Cr3C2 (Pnma) was studied in PBE+D3, where its magnetization M equals 0.00 Bohr magnetons per atom.
rock-salt YbS was studied in revPBE, where its rigidity modulus μ of the isotropic aggregate equals 46.2 GPa, its isotropic Young's modulus equals 108 GPa, its isotropic Poisson ratio ν equals 0.170, its elastic tensor component C11 equals 142 GPa, its elastic tensor component C12 equals 11.4 GPa and its elastic tensor component C13 equals 11.4 GPa.
Within revPBE, CoSb3 (Im-3) is found to have an elastic tensor component C33 of 173 GPa, an elastic tensor component C44 of 48.3 GPa and an elastic tensor component C66 of 48.3 GPa.
Within rVV10, B2 RuGa (Pm-3m) is found to have a lattice parameter a of 3.052 Å. Experimentally, it has a = 3.01 Å (diffraction).
cubic Cs2NaFeCl6 was studied in HSE, where its highest zone-center phonon frequency with LO-TO splitting equals 292 cm^-1.
Within MACE-MPA-0 (a learned potential that was trained on PBE), at its own relaxed structure and not DFT's, isoferroplatinum (FePt3) is found to have an average volume per atom of 14.9 Å³/atom. Experiment gives it a volume of 14.42 Å³/atom (diffraction).
WCl4 (C2/m, No. 12) was studied in LDA, where its ΔEf equals -1.11 eV/atom. In the lab, it shows a formation enthalpy of -443.1 kJ/mol (298 K).
Within GGA-PBE, alpha-TeO2 is found to have an εs of 24.5. Experiment gives TeO2 (P41212) a static permittivity of 23.4 (single crystal, 298 K).